{"formula": "strontium cadmium oxide (SrCd3O4)", "sg": "Pm-3m", "case": "using the Cd3HgO4 cell parameters", "xc": "LDA", "remark": "without LO-TO splitting", "highest-frequency Γ mode without LO–TO splitting [cm-1]": 507}
{"formula": "CaLu2Ru", "sg": "P4/mmm", "xc": "PET-OMat-S (machine-learned potential)", "remark": "without LO-TO splitting", "highest-frequency Γ mode without LO–TO splitting [cm-1]": 167}
{"formula": "Y2C electride", "sg": "R-3m", "xc": "PBEsol", "remark": "without LO-TO splitting", "highest-frequency Γ mode without LO–TO splitting [cm-1]": 396}
{"formula": "Hf-Ga-Bi compound Hf2GaBi3", "sg": "P-4m2", "case": "ε_biax = -4.5% in the (001) plane, all other strains zero", "xc": "PET-MAD-S 1.6 (machine-learned potential)", "remark": "without LO-TO splitting", "highest-frequency Γ mode without LO–TO splitting [cm-1]": 211}
{"formula": "In5As4Sb", "sg": "R3m", "case": "+1.5% uniaxial strain along [11-20], other dimensions held", "xc": "r2SCAN", "remark": "without LO-TO splitting", "highest-frequency Γ mode without LO–TO splitting [cm-1]": 220}
{"formula": "calcium aluminum niobium oxide (Ca2AlNbO6)", "sg": "I4/m", "xc": "MACE-MPA-0 (machine-learned potential)", "remark": "without LO-TO splitting", "highest-frequency Γ mode without LO–TO splitting [cm-1]": 808}
{"formula": "scandium tin oxide (Sc3SnO)", "sg": "Pm-3m", "xc": "MACE-MPA-0 (machine-learned potential)", "remark": "without LO-TO splitting", "highest-frequency Γ mode without LO–TO splitting [cm-1]": 357}
{"formula": "ordered TiSi0.5Ge0.5O4", "sg": "I-4m2", "case": "using the Hf2SiGeO8 cell parameters", "xc": "HISS", "remark": "without LO-TO splitting", "highest-frequency Γ mode without LO–TO splitting [cm-1]": 913}
{"formula": "zinc-blende BeSe", "sg": "F-43m", "case": "+1.2% biaxial strain in the (111) plane", "xc": "PBEsol", "remark": "without LO-TO splitting", "highest-frequency Γ mode without LO–TO splitting [cm-1]": 508, "experiment": "BeSe (F-43m): highest zone-centre phonon = 501 cm⁻¹ (film, Raman scattering)"}
{"formula": "B2NP", "sg": "P-4m2", "case": "at p = 6 GPa", "xc": "LDA", "remark": "without LO-TO splitting", "highest-frequency Γ mode without LO–TO splitting [cm-1]": 951}
{"formula": "niobium arsenide (NbAs)", "sg": "I41md", "case": "(100)-plane biaxial strain: +2.4%", "xc": "PET-MAD-S 1.6 (machine-learned potential)", "remark": "without LO-TO splitting", "highest-frequency Γ mode without LO–TO splitting [cm-1]": 262, "experiment": "NbAs (I41md): highest zone-centre phonon = 268 cm⁻¹ (at room temperature, by Raman spectroscopy, on a single crystal)"}
{"formula": "K2PBr5", "sg": "I4mm", "xc": "r2SCAN+D3(BJ)", "remark": "without LO-TO splitting", "highest-frequency Γ mode without LO–TO splitting [cm-1]": 394}
{"formula": "Mg-Ti-Pt compound MgTiPt6", "sg": "P4/mmm", "xc": "HSE06", "remark": "without LO-TO splitting", "highest-frequency Γ mode without LO–TO splitting [cm-1]": 293}
{"formula": "LaAl3C3", "sg": "P63/mmc", "xc": "PET-MAD-S 1.6 (machine-learned potential)", "remark": "without LO-TO splitting", "highest-frequency Γ mode without LO–TO splitting [cm-1]": 772}
{"formula": "Ca-Ga compound CaGa3", "sg": "Pm-3m", "xc": "HSE06", "remark": "without LO-TO splitting", "highest-frequency Γ mode without LO–TO splitting [cm-1]": 228}
{"formula": "strontium aluminum nitride (SrAlN)", "sg": "P4/nmm", "xc": "PBEsol", "remark": "without LO-TO splitting", "highest-frequency Γ mode without LO–TO splitting [cm-1]": 777}
{"formula": "V-Ni compound VNi", "sg": "Cmmm", "xc": "vdW-DF2", "remark": "without LO-TO splitting", "highest-frequency Γ mode without LO–TO splitting [cm-1]": 264}
{"formula": "Ni6GeAs", "sg": "P4/mmm", "xc": "PET-OMat-S (machine-learned potential)", "remark": "without LO-TO splitting", "highest-frequency Γ mode without LO–TO splitting [cm-1]": 279}
{"formula": "Ir-Ag-Cu-Al compound IrAgCuAl", "sg": "F-43m", "case": "using the IrPdCuAl cell parameters", "xc": "PBEsol", "remark": "without LO-TO splitting", "highest-frequency Γ mode without LO–TO splitting [cm-1]": 310}
{"formula": "V-Mn-Ir-Ni compound VMnIrNi", "sg": "Pmmm", "case": "under uniaxial strain of +1% in the [100] direction", "xc": "r2SCAN", "remark": "doubtful; without LO-TO splitting", "highest-frequency Γ mode without LO–TO splitting [cm-1]": 279}
{"formula": "strontium palladium antimonide (SrPdSb)", "sg": "P-6m2", "case": "uniaxial strain ∥ [1-100]: +3%, transverse dimensions constant", "xc": "PBEsol", "remark": "without LO-TO splitting", "highest-frequency Γ mode without LO–TO splitting [cm-1]": 180}
{"formula": "BeIn2SnAs2P2", "sg": "C2", "case": "at p = 2 GPa", "xc": "PET-OMat-S (machine-learned potential)", "remark": "without LO-TO splitting", "highest-frequency Γ mode without LO–TO splitting [cm-1]": 549}
{"formula": "Si3CGe2", "sg": "I-4m2", "case": "-3.6% uniaxial strain along [110]", "xc": "GFN1-xTB (tight binding)", "remark": "without LO-TO splitting", "highest-frequency Γ mode without LO–TO splitting [cm-1]": 469}
{"formula": "zirconium palladium silicide (ZrPdSi)", "sg": "P-62m", "xc": "MACE-MPA-0 (machine-learned potential)", "remark": "without LO-TO splitting", "highest-frequency Γ mode without LO–TO splitting [cm-1]": 318}
{"formula": "manganese silicide (Mn3Si)", "sg": "Pm-3m", "case": "using the Mn3Ge cell parameters", "xc": "HISS", "remark": "doubtful; without LO-TO splitting", "highest-frequency Γ mode without LO–TO splitting [cm-1]": 224}
{"formula": "Zn-Pd-Cu compound ZnPd2Cu", "sg": "Fm-3m", "xc": "HSE06", "remark": "without LO-TO splitting", "highest-frequency Γ mode without LO–TO splitting [cm-1]": 205}
{"formula": "barium cobalt gold nitride (Ba2CoAuN)", "sg": "P4/mmm", "xc": "SevenNet-0 (machine-learned potential)", "remark": "without LO-TO splitting", "highest-frequency Γ mode without LO–TO splitting [cm-1]": 777}
{"formula": "calcium cadmium copper oxide (CaCdCu4O6)", "sg": "Pmm2", "case": "(100)-plane biaxial strain: -3%", "xc": "r2SCAN", "remark": "without LO-TO splitting", "highest-frequency Γ mode without LO–TO splitting [cm-1]": 620}
{"formula": "ordered In0.6Ga0.2Al0.2N", "sg": "R3m", "xc": "GFN1-xTB (tight binding)", "remark": "without LO-TO splitting", "highest-frequency Γ mode without LO–TO splitting [cm-1]": 518}
{"formula": "barium cadmium titanium selenide (BaCdTiSe4)", "sg": "P4/nbm", "xc": "SevenNet-0 (machine-learned potential)", "remark": "without LO-TO splitting", "highest-frequency Γ mode without LO–TO splitting [cm-1]": 309}
{"formula": "cadmium nickel tin selenide (CdNiSnSe4)", "sg": "I-4", "xc": "MACE-MPA-0 (machine-learned potential)", "remark": "not the ground state; without LO-TO splitting", "highest-frequency Γ mode without LO–TO splitting [cm-1]": 214}
{"formula": "ScCdNi4", "sg": "F-43m", "case": "+2% uniaxial strain along [001], other dimensions held", "xc": "MACE-MPA-0 (machine-learned potential)", "remark": "without LO-TO splitting", "highest-frequency Γ mode without LO–TO splitting [cm-1]": 266}